First-principles data

## orthorhombic Cd2HgTe3 in Cmc2_1, (010)-oriented surface, 11.9 Å thin film
r2SCAN+rVV10 results
ionisation energy: 5.37 eV

## trigonal SrMg2As2 in P-3m1, (11-20)-oriented surface, 4.4 Å thin film
HSE06 results
ionisation energy: 4.70 eV

## monoclinic Mo3S2SeTe3 in Cm, ultrathin sheet, 2L
mTASK results
remark: doubtful
ionisation energy: 5.33 eV

## rhombohedral CdSn3Se4 in R-3m, (10-10)-oriented surface, 6.0 Å thin film
HISS results
ionisation energy: 5.08 eV

## trigonal Ga3N2P in P31m, (10-10)-oriented surface, 10.2 Å thin film
HSE06 results
ionisation energy: 6.11 eV

## Pt2S3Se, point defect Te_S (site 1 of 3) in a sheet, 8.33% Te-doped
r2SCAN results
remark: doubtful
ionisation energy: 6.06 eV

## In4PSb3 in R3m, (11-20) surface, 11.2 Å film
HSE06 results
ionisation energy: 5.01 eV

## germanium monoxide, ultrathin sheet
LAK results
ionisation energy: 5.92 eV

## monoclinic MgSiPAs in Cc, (010)-oriented surface, 16.5 Å thin film
PBEsol results
ionisation energy: 5.32 eV

## orthorhombic KCuS in Pnma, (001)-oriented surface, 9.3 Å thin film
r2SCAN results
ionisation energy: 3.63 eV

## MgHg2Te3 in Cmc21, (100) surface, 13.7 Å film
PBEsol results
ionisation energy: 5.32 eV

## antimonselite (antimony selenide), ultrathin sheet, 2L
HSE06@PBE results
ionisation energy: 5.32 eV
experiment: Sb2Se3 (orthorhombic, Pbnm setting, Pnma): ionisation energy = 5.13 eV ((100) face, XPS valence band edge and secondary electron cut-off)

## rhombohedral InGa3PAs3 in R3m, (11-20)-oriented surface, 10.1 Å thin film
AM05 results
ionisation energy: 4.89 eV

## rhombohedral Cd4HgSTe4 in R3m, (11-20)-oriented surface, 9.0 Å thin film
HISS results
ionisation energy: 6.02 eV

## hexagonal CmCl3 in P6_3/m, (0001)-oriented surface, 10.3 Å thin film
PBEsol results
ionisation energy: 6.59 eV

## monoclinic Pb2Cd2S3Te in Cm, (010)-oriented surface, 6.1 Å thin film
HSEsol+SOC results
ionisation energy: 5.51 eV

## alpha-arsenic, ultrathin sheet, 2L
GAM results
ionisation energy: 4.94 eV

## tetragonal zinc aluminum selenide in I-42m, (101)-oriented surface, 4.9 Å thin film
r2SCAN results
ionisation energy: 6.45 eV

## BaSnCuSe3 in P21/m, (010) surface, 8.3 Å film
PBEsol results
ionisation energy: 4.08 eV

## HgTeSe2, Sb substituting for Se in a sheet, 1 in 24
r2SCAN results
remark: doubtful
ionisation energy: 5.64 eV

## SnSSe in P63mc, sheet, 3 layers
LDA results
remark: doubtful
ionisation energy: 6.56 eV

## wolframite-type MgMoO4 in P2/c, (110) surface, 10.9 Å film
HSE06 results
ionisation energy: 8.73 eV

## trigonal CaAg2Se2 in P-3m1, (11-20)-oriented surface, 8.6 Å thin film
PBEsol results
ionisation energy: 4.69 eV

## BaZrWN4 in P21/m, (110) surface, 8.0 Å film
r2SCAN+SOC results
remark: doubtful: the cells may differ in a second way, such as a distortion that only some of them made, so their differences needn't come from the stated change
ionisation energy: 3.77 eV